formula	symmetry	system	method	remark	formation energy [eV atom⁻¹]	experimental value
Pt3NiSi4	Pm, No. 6	-	DFT-PBE	-	-0.6	-
LaScBiAlO6	R3	-	revPBE	doubtful: it includes the strain energy of another functional's geometry	-2.5	-
KAgO	I4/mmm	-	DFT-PBEsol	-	-0.8	-
In2AlP2As	P3m1, No. 156	-	SevenNet-0 (machine-learned potential)	-	-0.3	-
Pt2Rh	P-3m1, No. 164	-	WC	doubtful: it includes the strain energy of another functional's geometry	0.0	-
MgAg	R-3m, No. 166	-	PET-OMAD-S (machine-learned potential)	-	-0.1	MgAg (B2, Pm-3m): formation enthalpy -37.6 kJ/mol
ordered InTe0.25Se0.25S0.5	Cm, No. 8	sheet, 1 layer	r2SCAN+D3(BJ)	-	-0.6	-
ordered Sc1.5Al0.5BN3	Cm, No. 8	-	MACE-MPA-0 (machine-learned potential)	-	-1.2	-
rock salt scandium monosulphide	-	-	DFT-PBE	doubtful: it includes the strain energy of another functional's geometry	-1.9	formation enthalpy -413 kJ/mol (powder, 298 K, mass-loss Knudsen effusion)
Ti2GeO6	C222	-	DFT (r2SCAN)	-	-2.7	-
BeAl2O4	P21/m	-	MACE-MPA-0 (machine-learned potential)	-	-3.1	BeAl2O4 (Pnma): formation enthalpy -2301 kJ/mol (298 K, Kubaschewski's thermochemical tables)
CoAl4	I4/m, No. 87	-	PET-OMat-S (machine-learned potential)	-	-0.2	CoAl4 (phase not stated): formation enthalpy -38.5 kcal/mol (298 K)
ordered Sc0.5Ga0.5N	P3m1, No. 156	-	DFT (r2SCAN)	-	-1.2	-
Ga3SeS2	C2/m	-	SevenNet-l3i5+D3(BJ) (machine-learned potential)	-	-0.7	-
ordered Ga0.5In0.5P	Pm, No. 6	-	DFT (r2SCAN)	doubtful: it includes the strain energy of another functional's geometry	-0.4	-
ordered Ta0.5Nb0.5N	P3m1, No. 156	-	DFT-PBEsol	-	-1.3	-